DFT results

[rVV10] triclinic C4H20B4Cl2N2O6 (space group P-1, No. 2), P = 3 GPa (remark: doubtful): hole mass (harmonic mean over directions) = 5.244 m_e
[HSE03] orthorhombic cadmium iron oxide (CdFe2O4) (space group Imma, No. 74): theoretical smallest direct gap = 2.317 eV, shear modulus (Hill average) = 65.73 GPa, Young's modulus (Hill average) = 175.4 GPa, largest spin moment on one atom = 4.116 μB, Poisson's ratio (Hill average) = 0.334, longitudinal speed of sound in a polycrystal = 6.709 km/s [experiment: CdFe2O4 (alloy, Fd-3m): smallest direct gap = 2.1 eV (film, 130 nm, optical absorption)]
[GGA-PBEsol] rhombohedral SnSc2CdO6 (space group R3, No. 146), +0.5% strain applied along the [0001] axis: theoretical band gap = 2.61 eV
[r²SCAN] tetragonal Zn3Cr4Hf (space group P4/mmm, No. 123) (remark: not the ground state): elastic constant C13 = 83.53 GPa, elastic constant C33 = 109.8 GPa, elastic constant C44 = 88.08 GPa, largest spin moment on one atom = 3.573 μB, Poisson's ratio (Hill average) = 0.262, longitudinal speed of sound in a polycrystal = 4.707 km/s
[rev-vdW-DF2] monoclinic GeSb2SeTe3 (space group Pm, No. 6), (001) biaxial strain, ε = -1%: lattice constant a = 7.212 Å, lattice constant b = 4.177 Å, lattice constant c = 14.01 Å, density = 6.220 g/cm³, mean distance to the nearest neighbour = 2.917 Å, shortest distance from Sb to its first shell of neighbours = 2.973 Å
[r²SCAN] tetragonal MnNb5 (space group P4/mmm, No. 123): volume = 16.7 Å³ per atom
[TM] gamma-MgH2 (space group Pbcn), -1.6% uniaxial strain along [010]: volume = 9.5 Å³ per atom [experiment: unstrained MgH2 (P42/mnm): volume = 10.27 Å³/atom (diffraction)]
[DFT-LDA] monoclinic Ge2S2SeTe (space group Cm, No. 8), P = 1 GPa: density of states within about 0.2 eV of the Fermi level = 0.327 states/eV per atom
[r²SCAN+rVV10] tetragonal Rh2BaSb2 (space group I4/mmm, No. 139): density of states within about 0.2 eV of the Fermi level = 0.811 states/eV per atom
[PET-MAD-S 1.6 (machine-learned potential)] tetragonal HgZn2CdS4 (space group I-4, No. 82) (remark: without LO-TO splitting): top optical phonon = 310 cm⁻¹
[GGA-PBEsol] orthorhombic NbHf3O8 (space group Cmmm, No. 65), +1% strain applied along the [001] axis: energy relative to the unstrained cell = 0.648 meV/atom, uniaxial stress, positive in tension = 2.119 GPa
[mBEEF] orthorhombic C2HgN2Se2 (space group Cmce, No. 64): theoretical band gap = 0.00 eV
[DFT-LDA] hexagonal Al3Ag (space group P6_3/mmc, No. 194): volume = 17.4 Å³ per atom
[GGA-PBEsol] orthorhombic CuCoNi4Ru2 (space group C222, No. 21), in the unit cell of Ru2Ir4CoCu (remark: doubtful): net moment = 0.79 μB per atom
[GLLB-SC] α-B2O3 (space group P3121), +3% uniaxial strain along [0001], other dimensions held (remark: doubtful: the k-points may have missed a band edge, or a crossing of bands): mean electron mass = 1.72 electron masses
[r²SCAN+D3(BJ)] rhombohedral zinc aluminum selenide (ZnAl2Se4) (space group R-3m, No. 166): volume = 23.2 Å³ per atom [experiment: ZnAl2Se4 (I-4): volume = 23.58 Å³/atom (diffraction)]
[LAK] LiVS2 (space group C2/m): theoretical band gap = 0.00 eV
[HSE] Y4CoNi3Ga8 (space group Cm): density of states within about 0.4 eV of the Fermi level = 0.404 states/eV per atom
[r²SCAN+SOC] monoclinic ordered BaSi0.25Ge0.75 (space group Cm, No. 8): density of states within about 0.2 eV of the Fermi level = 0.283 states/eV per atom
[r²SCAN] tetragonal Al3Cr4 (space group I4/mmm, No. 139), (001) biaxial strain, ε = -0.8% (remark: doubtful): strain normal to the (001) plane = 0.612 %
[MACE-MPA-0 (machine-learned potential)] tetragonal Zn5NiTi2 (space group I4/mmm, No. 139): energy of formation = -0.19 eV per atom
[rMS-RPBEl] tetragonal Pt6IrFe (space group I4/mmm, No. 139), (001) biaxial strain, ε = +2%: density of states within about 0.2 eV of the Fermi level = 0.826 states/eV per atom, spin polarisation near the Fermi level = 12.30 %, largest spin moment on one atom = 3.398 μB, energy relative to the unstrained cell = 13.51 meV/atom, mean in-plane stress, positive in tension = 7.142 GPa
[r²SCAN] PbHg2S3 (space group Cc): mean electron mass = 0.32 electron masses
[GGA-PBEsol] trigonal AuPt2Sr6 (space group P-31m, No. 162): volume = 37.4 Å³ per atom
[PET-OMAD-S (machine-learned potential)] tetragonal ordered PtIn0.75Al0.25 (space group I4/mmm, No. 139) (remark: doubtful: this method may have relaxed the cell to another structure than the given one): bulk modulus = 156 GPa
[optB88-vdW] monoclinic Cd3SbI3 (space group Pm, No. 6): volume = 40.4 Å³ per atom
[GGA-PBEsol] tetragonal Cu4Nb (space group I4/m, No. 87): lowest optical phonon at the zone centre (negative if imaginary) = 133.2 cm⁻¹
[r²SCAN+D3(BJ)] triclinic C4H8N10O8 (space group P-1, No. 2) (remark: without LO-TO splitting): top optical phonon = 3472 cm⁻¹
[DFT-LDA] tetragonal NbRb3O4 (space group I-42m, No. 121): elastic constant C13 = 35.43 GPa, elastic constant C33 = 45.36 GPa, elastic constant C44 = 11.17 GPa, Poisson's ratio (Hill average) = 0.397, longitudinal speed of sound in a polycrystal = 3.683 km/s, transverse speed of sound in a polycrystal = 1.523 km/s
[GGA-PBEsol] Nd2Co2Al (space group Immm), at 20 GPa (remark: doubtful: the average over energy may be far from the value at the Fermi level itself, and can even change the other way): density of states within about 0.2 eV of the Fermi level = 2.888 states/eV per atom
[GGA-PBEsol] monoclinic Sn4AuAg2 (space group C2/m, No. 12): density = 8.966 g/cm³, mean distance to the nearest neighbour = 2.802 Å, lattice constant a = 7.748 Å, lattice constant b = 4.474 Å, lattice constant c = 9.838 Å, β of the conventional cell = 105.4 °
[r²SCAN] cubic PtW3 (space group Pm-3n, No. 223), in the unit cell of Nb3Pt: bulk modulus = 206 GPa